r2SCANh run on Ga4PN3 (space group P-43m, #215), external pressure of 10 GPa finished: calculated minimum vertical band gap = 0.706 eV
WC run on BAlAsBi (space group R3m), on the lattice of BAlAsSb finished: calculated minimum vertical band gap = 0.510 eV
HSE06 run on KLaTi2O6 (space group Amm2, #38) finished: calculated minimum vertical band gap = 3.603 eV
PW91 run on NaAlO2 (space group Fd-3m) finished: calculated minimum vertical band gap = 1.465 eV
r²SCAN run on LuGaAl2O6 (space group Cm, #8) finished: calculated minimum vertical band gap = 3.896 eV
PBEsol run on strontium titanium trioxide (SrTiO3) (space group Amm2, #38), external pressure of 1.5 GPa finished: calculated minimum vertical band gap = 2.194 eV; vs expt.: SrTiO3 (perovskite, Pm-3m) at ambient pressure: smallest direct gap = 3.75 eV (ellipsometry)
HSE06 run on PbO, sheet, +3% uniaxial strain in its plane, at right angles to a shortest lattice vector finished: calculated minimum vertical band gap = 3.393 eV
HSE06@PBE run on SnPS3 (space group C2/m, #12) finished: calculated minimum vertical band gap = 1.720 eV
r2SCAN+D3(BJ) run on TiSn2S4Se2 (space group P3m1, #156), strained +2.25% in shear between [1-100] and [0001] finished: calculated minimum vertical band gap = 0.539 eV
HSE06 run on BaPbZr2O6 (space group Amm2) finished: calculated minimum vertical band gap = 5.178 eV
r²SCAN run on LuSc2AlN4 (space group I-4m2, #119) finished: calculated minimum vertical band gap = 0.647 eV
PBE+D4 run on LiCuBr2 (space group P-4m2, #115) finished: calculated minimum vertical band gap = 1.581 eV